{"compound": "wurtz-stannite Ag₂CdSiS₄", "method": "HSE06", "strong-absorption edge at α = 10 × 10⁴ cm⁻¹ [eV]": 3.921, "reflectance at 589 nm [%]": 17.75, "n at 589 nm": 2.456, "extinction coefficient k at 589 nm": 0.000, "n at 193 nm": 2.438, "extinction coefficient k at 193 nm": 1.402}
{"compound": "2H-molybdenum(IV) selenide", "system": "Ca substitutional on Mo, 12.5% Ca substitution", "method": "SOGGA11-X", "maximum local spin moment [Bohr magnetons]": 0.523}
{"compound": "Ti₂Ta₂Zn", "space_group": "Fmmm, #69", "system": "(100) facet, film 5.2 angstroms in thickness", "method": "HSE06", "remark": "doubtful: it includes the strain energy of another functional's geometry", "surface energy [J/m^2]": 2.22}
{"compound": "MnFe₂Co₈Ni", "space_group": "Cmm2, #35", "method": "PBEsol", "remark": "doubtful", "ΔHf [eV/atom]": 0.02}
{"compound": "Ba₄HfSnRu₂O₁₂", "space_group": "R3̄m, #166", "method": "PBEsol", "DOS within ~0.4 eV of EF [states/eV per atom]": 0.298, "spin polarization around the Fermi energy [%]": -66.41, "maximum local spin moment [Bohr magnetons]": 1.349, "energy relative to the composition-weighted average of Ba₄HfRu₃O₁₂ and Ba₄HfSn₃O₁₂ in their R3̄m forms [meV per atom]": 54.26}
{"compound": "PtPd₈", "space_group": "I4/mmm, #139", "system": "neutral interstitial B atom, calculated in a cell of 27 atoms", "method": "TASK", "DOS within ~0.4 eV of EF [states/eV per atom]": 1.452}
{"compound": "ordered RuCl₂.₅I₀.₅", "space_group": "Amm2, #38", "method": "optB86b-vdW", "DOS within ~0.4 eV of EF [states/eV per atom]": 0.732}
{"compound": "Ag3TeSe3Br", "space_group": "R3m", "system": "S substituting for Se, 1 in 12", "method": "HSE06", "calculated widest band gap in the vicinity of the Fermi level [eV]": 1.839, "calculated E_gap (HOMO-LUMO) [eV]": 1.839}
{"compound": "TiIn₂", "space_group": "Cmmm, #65", "system": "(010) facet, film 13.1 angstroms in thickness", "method": "r2SCAN", "electron work function [eV]": 3.97}
{"compound": "HfPdGa₂", "space_group": "Pnma, #62", "system": "(100) facet, film 9.8 angstroms in thickness", "method": "rev-vdW-DF2", "remark": "doubtful: it includes the strain energy of another functional's geometry", "surface energy [J/m^2]": 1.90}
{"compound": "W₇Cr₆", "space_group": "R3̄m, #166", "method": "r2SCAN", "ΔHf [eV/atom]": 0.25}
{"compound": "LaAuAl₅Ga", "space_group": "P4mm, #99", "method": "WC", "DOS within ~0.4 eV of EF [states/eV per atom]": 0.294}
{"compound": "In₅AlP₅Sb", "space_group": "P3m1, #156", "method": "r2SCAN+D3(BJ)", "calculated E_gap (HOMO-LUMO) [eV]": 0.000}
{"compound": "V₇Al", "space_group": "R3̄m, #166", "system": "Ga substitutional on Al, site fraction 1/4", "method": "LDA", "DOS within ~0.4 eV of EF [states/eV per atom]": 1.328}
{"compound": "InGaS2", "space_group": "Cm", "system": "sheet, 1 layer", "method": "r2SCAN+D3(BJ)", "calculated Eg^dir [eV]": 2.905}
{"compound": "LiO", "space_group": "P-6m2", "system": "neutral O vacancy, 48-atom cell", "method": "r2SCAN", "remark": "doubtful: the cell, or its vacuum, may be too small for this result", "largest displacement magnitude among host-lattice atoms [Å]": 1.643}
{"compound": "ZrNH", "space_group": "F4̄3m, #216", "system": "(110) facet, film 5.3 angstroms in thickness", "method": "PET-MAD-S 1.6 (machine-learned potential)", "surface energy [J/m^2]": 1.69}
{"compound": "PdBr3", "space_group": "C2/m", "system": "sheet, 3 layers", "method": "optB88-vdW", "electron work function [eV]": 6.01}
{"compound": "In2Ga5GeP2Sb6", "space_group": "P1", "system": "close pair", "method": "vdW-DF-C09", "DOS within ~0.4 eV of EF [states/eV per atom]": 0.108}
{"compound": "YP₅ (yttrium pentaphosphide)", "space_group": "P2₁/m, #11", "system": "Ca substitutional on Y, site fraction 1/6", "method": "HSE06", "substitution energy [eV]": 1.89}
{"compound": "LaIr₂GeSi", "space_group": "I4mm, #107", "system": "neutral vacant Ge site, relative to the pure elements, supercell of 25 atoms", "method": "HSE06", "remark": "doubtful: it includes the strain energy of another functional's geometry", "defect formation energy [eV]": 3.21}
{"compound": "Ti₃Zr₂C₂N₃", "space_group": "C2/m, #12", "system": "(100) facet, film 13.5 angstroms in thickness", "method": "vdW-DF-cx", "calculated band-gap energy [eV]": 0.00}
{"compound": "Ti6CN2O3", "space_group": "C2/m", "system": "(100) surface, 12.8 Å film", "method": "r2SCAN+D3(BJ)-ATM", "electron work function [eV]": 2.16}
{"compound": "HfWZn₄", "space_group": "F4̄3m, #216", "system": "neutral vacant W site, relative to the pure elements, supercell of 24 atoms", "method": "MS0", "remark": "doubtful: it includes the strain energy of another functional's geometry", "defect formation energy [eV]": 1.18}
{"compound": "MgAg2Cu", "system": "(100) film, about 10 Å thick ({110} on the underlying tetragonal axes), with Cd for the outermost Ag", "method": "vdW-DF", "DOS within ~0.2 eV of EF [states/eV per atom]": 0.291}
{"compound": "Pb₃ZrTiSnO₉", "space_group": "Cm, #8", "method": "PBEsol", "ΔHf [eV/atom]": -2.14}
{"compound": "FeSO4F", "space_group": "C2/c", "system": "Mn substituting for Fe, 1 in 4", "method": "HSE06", "remark": "not the ground state; doubtful: it includes the strain energy of another functional's geometry", "substitution energy [eV]": -0.12}
{"compound": "Bi₃InTe₆", "space_group": "Cmc2₁, #36", "method": "PET-OMat-S (machine-learned potential)", "ΔHf [eV/atom]": -0.16}
{"compound": "TiSnTaS6", "space_group": "Cm", "system": "sheet, 2 layers", "method": "HSE06+D3(BJ)", "DOS within ~0.2 eV of EF [states/eV per atom]": 0.207}
{"compound": "HfIrCu₄", "space_group": "F4̄3m, #216", "system": "neutral vacant Cu site, relative to the pure elements, supercell of 24 atoms", "method": "HSE06", "remark": "doubtful: it includes the strain energy of another functional's geometry", "defect formation energy [eV]": 0.82}
{"compound": "CsAgCl₂", "space_group": "P4/nmm, #129", "system": "(100) facet, film 7.4 angstroms in thickness", "method": "r2SCAN", "surface energy [J/m^2]": 0.21}
{"compound": "4H hexagonal metallic silver", "method": "EAM (force field)", "volume per atom [A^3/atom]": 17.1, "observed": "volume = 18.04 Å³/atom (diffraction)"}